Computed values

Ca2Au7Zn12 (space group P-3) by DFT (r2SCAN) -> zz component of the Ca electric-field-gradient tensor in its principal axis system -1.53 ×10²¹ V/m², calcium electric field gradient (EFG) asymmetry parameter 0.00, absolute value of the nuclear quadrupole coupling constant of calcium 1.51 MHz, highest ν_NQR(Ca) 0.323 MHz
orthorhombic CsGd2F7 (space group Cmmm) by DFT (r2SCAN) -> valence-band separation E_v1 − E_v2 within the VBM spin channel 0.00 eV
tetragonal HfAuIn (space group I4/mmm) by DFT (r2SCAN) -> calculated band gap in the presence of spin-orbit coupling 0.00 eV
spinel CdCr2S4 (space group Fd-3m) by r²SCAN with spin–orbit coupling -> spin-only magnetisation 0.51 T [measured: saturation moment per atom = 0.8286 μB (single crystal, 4.5 K, SQUID magnetometry at 1 T)]
tetragonal HfTa4Fe5 (space group P4/mmm) by DFT (r2SCAN) -> worst-axis ρ_0λ 12.6 ×10⁻¹⁶ Ω m², spin polarization of the current 59 %
MgCrNi6 (space group P4/mmm) by DFT (r2SCAN) -> nearest-neighbour bond length d(Cr–Ni) 2.47 Å, closest Ni–Ni contact distance 2.47 Å, nearest-neighbour bond length d(Mg–Ni) 2.52 Å
rhombohedral AuBi2Se (space group R-3m) by r²SCAN+rVV10 -> Au 5d electron count per atom (filled states) 9.6, occupied Au 5d band center relative to the Fermi level -5.04 eV, Bi 6s electron count per atom (filled states) 1.9, occupied Bi 6s band center relative to the Fermi level -10.98 eV, Bi 6p electron count per atom (filled states) 2.9, occupied Bi 6p band center relative to the Fermi level -3.43 eV
MgSn2Te3 (space group Fddd) by r²SCAN+rVV10 shifted to the HSE06 gap -> calculated excess of the optical onset over the energy gap 0.38 eV, lowest photon energy with direct absorption coefficient α_dir ≥ 10 μm⁻¹ 1.38 eV, α at 589 nm (direct transitions only) 78 per μm, η_max of an ideal 0.5 μm thick solar cell (direct transitions only) 17.6 %
orthorhombic Ru5PdGa6 (space group Immm) by DFT (r2SCAN) -> shear modulus G 102 GPa, modulus of elasticity 264 GPa, Poisson coefficient 0.30, theoretical density 10.5 g/cm^3, inverse volume compressibility 216 GPa, A_U 0.01
Rb4IrO4 (space group C2/m) by DFT (r2SCAN) -> zz component of the O electric-field-gradient tensor in its principal axis system -7.35 ×10²¹ V/m², oxygen electric field gradient (EFG) asymmetry parameter 0.08, absolute value of the nuclear quadrupole coupling constant of oxygen 4.55 MHz, highest ν_NQR(O) 1.36 MHz
monoclinic Ba2CaMg2 (space group P2_1/m) by DFT (r2SCAN) -> magnetization 0.011 T, spin polarization of the density of states at the Fermi level 23 %
orthorhombic Cu3O2(PO4) (space group Cmc2_1) by r²SCAN shifted to the HSE06 gap -> refractive index n along [100] at λ = 589 nm 2.69, index of refraction along b at a wavelength of 589 nm 2.15, refractive index along the c axis at 589 nm 2.67
tetragonal Sc3PtAg2 (space group P4/mmm) by DFT (r2SCAN) -> volume per atom 19.1 Å³/atom
orthorhombic CsCeCuS3 (space group Cmcm) by r²SCAN+rVV10 -> zz component of the Cu electric-field-gradient tensor in its principal axis system 0.49 ×10²¹ V/m², copper electric field gradient (EFG) asymmetry parameter 0.94, absolute value of the nuclear quadrupole coupling constant of copper 2.60 MHz, highest ν_NQR(Cu) 1.48 MHz
rhombohedral Ba2SmBiO6 (space group R-3) by hybrid DFT (HSE06) (remark: 4f levels left out) -> calculated minimum vertical gap between the valence and conduction bands 3.76 eV, calculated band gap in the presence of spin-orbit coupling 3.73 eV, calculated smallest same-k valence-to-conduction gap with SOC 3.78 eV
MgHf4N5 (space group I4/m) by DFT (r2SCAN) -> bulk modulus B_0 258 GPa
monoclinic C19H12O2S2 (space group C2/c) by r²SCAN+rVV10 -> m_e* 3.50 m0
orthorhombic FrFeVF6 (space group Imma) by hybrid DFT (HSE06) -> calculated minimum vertical gap between the valence and conduction bands 2.36 eV, calculated band gap in the presence of spin-orbit coupling 2.36 eV
triclinic Rb7GdFe6O2(PO4)8 (space group P-1) by r²SCAN+U -> formation energy per atom -2.44 eV/atom
Dion–Jacobson layered perovskite CsBa2Nb3O10 by r²SCAN shifted to the HSE06 gap -> real part of the refractive index at 589 nm with the electric field perpendicular to c 2.13, refractive index along the c axis at 589 nm 2.15
rhombohedral BaPtH6 (space group R-3m) by hybrid DFT (HSE06) -> calculated minimum vertical gap between the valence and conduction bands 4.16 eV, calculated band gap in the presence of spin-orbit coupling 3.70 eV, calculated smallest same-k valence-to-conduction gap with SOC 4.12 eV
monoclinic KCu2H3P2O8F2 (space group C2/m) by DFT (r2SCAN) -> bandgap pressure coefficient α_P -18.9 meV/GPa, calculated slope of E_g versus the natural logarithm of volume 0.85 eV, calculated rate of change of the minimum vertical gap with the natural logarithm of volume 1.00 eV, relative change in magnetic moment per unit volumetric strain, (dM/M)/(dV/V) -0.01, inverse volume compressibility 44.8 GPa
NbS (space group Cm) by DFT (r2SCAN) -> avg. Bader vol. (Nb) 15.3 Å³, avg. Bader vol. (S) 18.2 Å³
monoclinic CaSiSe3 (space group P2_1/c) by r²SCAN+rVV10 shifted to the HSE06 gap -> refractive index at 589 nm in a direction 13° from the a axis 2.42, index of refraction along b at a wavelength of 589 nm 2.42, refractive index (589 nm, 37° from c) 2.51
Na2PbVCl6 (space group R3) by r²SCAN+U+rVV10 shifted to the HSE06 gap -> refractive index n (λ → ∞) 1.83, electronic part of the relative permittivity (ε_el) 3.34, real refractive index (589 nm) 1.87, birefringence in the long-wavelength limit 0.004, Δn(589 nm) 0.002, Abbe value 25
Ta6NbIr (space group Cmmm) by DFT (r2SCAN) -> Im ε_inter at ħω = 0.5 eV 97, Im ε_inter at ħω = 0.75 eV 38, Im ε_inter at ħω = 1 eV 39, Im ε_inter at ħω = 1.25 eV 42, Im ε_inter at ħω = 1.5 eV 35, Im ε_inter at ħω = 2 eV 24
rhombohedral Mo3Cr3Si2 (space group R32) by DFT (r2SCAN) -> Im ε_inter at ħω = 0.5 eV 65, Im ε_inter at ħω = 0.75 eV 53, Im ε_inter at ħω = 1 eV 38, Im ε_inter at ħω = 1.25 eV 32, Im ε_inter at ħω = 1.5 eV 36, Im ε_inter at ħω = 2 eV 38
rhombohedral Cs2NaRh3F12 (space group R-3m) by DFT (r2SCAN) -> nearest-neighbour bond length d(Rh–F) 1.96 Å, nearest-neighbour bond length d(Na–F) 2.25 Å, nearest-neighbour bond length d(Cs–F) 3.07 Å
LaMg2PtAu (space group I4mm) by DFT (r2SCAN) -> N(E_F) with SOC 0.54 per eV per atom
trigonal LaMgGa2Al2 (space group P-3m1) by DFT (r2SCAN) -> La 5d electron count per atom (filled states) 2.4, occupied La 5d band center relative to the Fermi level -2.08 eV, La 4f electron count per atom (filled states) 0.1, occupied La 4f band center relative to the Fermi level -1.48 eV, Ga 4s electron count per atom (filled states) 1.1, occupied Ga 4s band center relative to the Fermi level -6.57 eV
cubic Ba2FeRuO6 (space group Fm-3m) by r²SCAN+U -> bulk modulus B_0 162 GPa
rhombohedral Ba2RuIrO6 (space group R-3m) by DFT (r2SCAN) -> electron effective mass in the ab plane 4.8 m0